| formula | space group | case | functional | remark | calculated band gap [eV] | experimental value |
|---|---|---|---|---|---|---|
| Mo3Mn3IrAu | Pm | - | r2SCAN meta-GGA | - | 0.00 | - |
| MoSi8VW2 | P2/m | under biaxial strain of -1% in the (010) plane | DFT (PBE) | - | 0.00 | - |
| orthorhombic GeS | Pnma | - | GW (G0W0@PBE) | - | 1.41 | band gap = 1.8 eV (orthorhombic) |
| Ge2S4Se3Sn2Te | - | two-dimensional (2D) nanosheet, biaxial strain ε_∥ = +0.8% | HSE03 | doubtful: the step to a band edge, which was taken from another method's bands, may not hold here | 0.00 | - |
| Mg2NdSm | Fm-3m | - | DFT (PBEsol) | - | 0.00 | - |
| CoMo2NiSi2 | R-3m | [11-20] axis strained uniaxially by +0.75% | optB88-vdW | - | 0.00 | - |
| AlGa3P4 | P-4m2 | fixed Ga3AlAs4 cell | GW (G0W0@PBE) | - | 1.52 | - |
| Ge3O8Si | C2 | - | GLLB-SC | - | 6.57 | - |
| PbGePBr | Pmn21 | - | HSE06@PBE | - | 0.86 | - |
| β-As2Mg3 | P-3m1 | - | DFT (PBE) | doubtful: the k-points may have missed a band edge, or a crossing of bands | 0.87 | As2Mg3 (cubic, Ia-3): band gap = 2.6 eV |
| Co4GeSi3 | R3 | at 2.5 GPa | B3LYP | doubtful: the step to a band edge, which was taken from another method's bands, may not hold here | 0.58 | - |
| Cd3SSe5Zn3 | P3m1 | - | HSEsol | - | 1.51 | - |
| WMo2CrN4 | P3m1 | -1.5% biaxial strain in the (0001) plane, other dimensions held | LDA (VWN) | doubtful | 0.00 | - |
| HfPt2CoSi4 | Pm | on the lattice of TiPt2CoSi4 | DFT (PBE) | - | 0.00 | - |
| Mn2SeTe | R3m | spin-restricted | HSEsol | - | 0.00 | Mn2SeTe (alloy, P63mc): band gap = 2.7 eV (film, UV-visible optical transmission) |
| cubic O3PbTi | Pm-3m | - | WC | - | 1.62 | - |